Compound	Symmetry	Case	Theory	Remark	Cell volume per atom [Å³ per atom]	experiment
LiAgVF6	P312	-	r²SCAN	-	12.0	-
SrSi4O9	C2	-	PBEsol	-	10.9	-
GaFeCr2N	P4/mmm, No. 123	-	PBEsol	-	10.6	-
tetragonal TlSe	-	-	MACE-MPA-0 (machine-learned potential)	-	31.1	volume 28.02 Å³/atom (diffraction)
NiNbSi3	Cmmm, No. 65	-0.8% [001] uniaxial strain	r²SCAN+rVV10	-	14.1	-
Ti2Hf3Se7Te3	P3m1, No. 156	-	SCAN+rVV10	-	25.5	-
LiFe2B2	I4/mmm	-	LDA	-	9.0	-
TiZr4C2Se	P-6m2, No. 187	-	r²SCAN	-	17.1	-
Ti3Sn	Pm-3m	-1.6% biaxial strain in the (001) plane	LDA	-	16.7	-
Zn4Mg3Se7	R3m, No. 160	-	HSE12	-	24.4	-
In5AsSb4	R3m, No. 160	biaxially strained by +4.5% in the (0001) plane	PBEsol	-	35.4	-
AuCuNi6	P2/m, No. 10	-	PBEsol	-	11.4	-
SnPb3Te4	C2/m, No. 12	biaxially strained by +0.5% in the (001) plane	r²SCAN	-	34.5	-
In2CAt2	P-3m1, No. 164	-	r²SCAN+D3(BJ)	-	26.3	-
SnNiAu2	R3m, No. 160	-	PBEsol	-	17.9	-
NbLaBa2O6	C2/m, No. 12	+3% [010] uniaxial strain	PET-MAD-S 1.6 (machine-learned potential)	-	16.4	unstrained NbLaBa2O6 (C2/m): volume 15.61 Å³/atom (300 K, diffraction)
Zn3MgTe4	P-43m, No. 215	-	PET-MAD-S 1.6+D3(BJ) (machine-learned potential)	-	29.2	-
Cu3SrGe4O12	Im-3, No. 204	-	PBEsol	-	9.7	-
Zn2CuBa	Cmcm, No. 63	-	rSCAN	-	22.8	-
Cs3SO4H	P-43m	+2% uniaxial strain along [111]	PBEsol	-	23.3	-
ZnNiRhMn	Pmmm, No. 47	-	PBEsol	-	12.5	-
HfSc2ZnO6	P-6m2, No. 187	-	vdW-DF3-opt1	-	12.1	-
Fe6Mn	C2/m, No. 12	+3% [010] uniaxial strain	MEAM (force field)	not the ground state	11.9	-
Ag2BeGeSe4	Fmm2, No. 42	-	PBEsol	-	22.5	-
V6CrOsRu4	Immm	-	HSE06	-	12.9	-
ZnWV	P3m1, No. 156	-	MACE-MPA-0 (machine-learned potential)	-	14.6	-
MgCo2Si	Fm-3m	-	LDA	-	10.9	-
R-Nb2O5	C2/m, No. 12	-	HSE06	-	13.9	volume 14.64 Å³/atom (diffraction)
WNbO4	Cmmm, No. 65	-	r²SCAN	-	11.4	-
Co2MgO4	Fd-3m, No. 227	-	PBEsol	-	9.4	-
Ag4Au4Si	I4/mmm, No. 139	-	HSE06	doubtful: it relaxed to a cell whose proportions differ from the given one's by over 8%	17.2	-
SrNiMnGe2	I-4m2	-0.5% biaxial strain in the (110) plane	GAM	doubtful	19.5	-